DFT results

compound  space group  case  method  remark  result  expt.
C12H12F4CuN2  P-1  -  HSE06+D3(BJ)  -  average volume per atom 9.3 Å³ per atom  -
iron palladium boride FePdB2  Imma  no spin  DFT (PBEsol)  -  density of electronic states g(E) within roughly 0.4 eV on either side of the Fermi level 0.681 states/eV per atom; E − EFM (reference started ferromagnetic) 34.90 meV per Fe atom  -
BiNbO4  P2/c  -  revTPSS  doubtful: it includes the strain energy of another functional's geometry  ΔEf -2.01 eV per atom  -
AlAsSiS  P3m1  +1% biaxial strain in the (0001) plane  HSE06+BSE  -  median photon energy of the optical transitions 4.714 eV  -
CrSe (chromium monoselenide)  I-4m2  -  DFT (PBEsol)  -  average volume per atom 20.0 Å³ per atom  CrSe (P63/mmc): volume = 17.69 Å³/atom (diffraction)
Sc4Ni6SiGe  P-3m1  -  DFT-LDA  -  density of electronic states g(E) within roughly 0.4 eV on either side of the Fermi level 0.632 states/eV per atom  -
barium copper nickel phosphide Ba2CuNi3P8  P-4m2  -3.6% uniaxial strain along [110]  AM05  -  density of electronic states g(E) within roughly 0.4 eV on either side of the Fermi level 0.324 states/eV per atom  -
Sc5Sb4Se  Immm  -  r2SCAN meta-GGA  -  ΔEf -1.27 eV per atom  -
fcc iridium  -  +3% shear strain between [110] and [001]  r2SCAN meta-GGA  -  density of electronic states g(E) within roughly 0.2 eV on either side of the Fermi level 0.901 states/eV per atom; average vF 7.951 10⁵ m/s; strain-induced change in total energy 11.12 meV/atom; σ_shear 8.360 GPa  -
Rh-Mn-Ag compound RhMn3Ag2  Amm2  -  r2SCAN+rVV10  not the ground state; doubtful: it includes the strain energy of another functional's geometry  ΔEf -0.03 eV per atom  -
titanium rhenium sulfide TiReS4  P-3m1  -  DFT (PBEsol)  -  computed electronic band gap 0.00 eV  -
copper cadmium tin telluride Cu2CdSnTe4  P1  -  rev-vdW-DF2  -  density of electronic states g(E) within roughly 0.4 eV on either side of the Fermi level 0.328 states/eV per atom  -
PtZr3S6Se2  R-3m  +0.8% uniaxial strain along [0001]  HSE06 hybrid DFT  -  average volume per atom 23.4 Å³ per atom  -
Ge4SnSTe2Se2  C2/m  -  DFT (PBEsol)  -  average volume per atom 23.8 Å³ per atom  -
Sr2SnO4 (distrontium stannate)  P4_2/ncm  +1.2% biaxial strain in the (001) plane  r2SCAN meta-GGA  -  conduction-band effective mass 0.40 m_e  -
In3Ga4Sb3As4  R3m  -  DFT (PBEsol)  -  ΔEf -0.15 eV per atom  -
GeSn2S4Se2  C2/m  -  r2SCAN+D3(BJ)  -  average volume per atom 23.1 Å³ per atom  -
CrMn2AlB4  Pmmm  -  DFT (PBEsol)  -  density of electronic states g(E) within roughly 0.2 eV on either side of the Fermi level 0.670 states/eV per atom; G_Hill 164.2 GPa; VRH-averaged elastic modulus E 399.2 GPa; Hill-averaged Poisson ratio 0.216; longitudinal sound velocity vl (polycrystalline) 8.818 km s⁻¹; transverse elastic wave velocity in the polycrystal 5.308 km s⁻¹  -
cobalt iridium silicide CoIrSi4  P4/mmm  -  PET-OMat-S (machine-learned potential)  without LO-TO splitting  highest phonon wavenumber at q = 0 (without LO–TO splitting) 375 cm^-1  -
Fe-Co compound Fe2Co  P-3m1  +2.4% biaxial strain in the (0001) plane  WC  -  magnetic moment per atom 2.29 μB per atom  -
Ba-Ca-Ag-Ga compound BaCa2Ag2Ga2  R-3m  -  SCAN+rVV10  doubtful: it includes the strain energy of another functional's geometry  ΔEf -0.39 eV per atom  -
SnCd2STe2  P-3m1  -  r2SCAN meta-GGA  -  ΔEf -0.40 eV per atom  -
Cs4KCuO2Te  P4/mmm  -  HSE06 hybrid DFT  -  conduction-band effective mass 0.44 m_e  -
RhPd3  Pmmn  on the lattice of RhNi3  DFT (PBEsol)  -  mean distance to the closest neighbouring atom 2.512 angstrom; avg. NN distance at the Pd site (12 neighbors) 2.521 angstrom  -